DFT results

orthorhombic bixbyite manganese(III) oxide was studied in PET-OMATPES (a learned potential that was trained on r2SCAN), at its own relaxed structure and not DFT's (remark: in space group Pa-3), where its volume equals 10.4 Å^3/atom. In the lab, it shows a volume of 10.43 Å³/atom (diffraction).

Within PBE+D3, tetragonal potassium bifluoride is found to have a lattice constant a of 5.679 Å and a c of 6.814 Å. Measurements on KHF2 (I4/mcm) find a = 5.68, c = 6.82 Å (F5_2 type).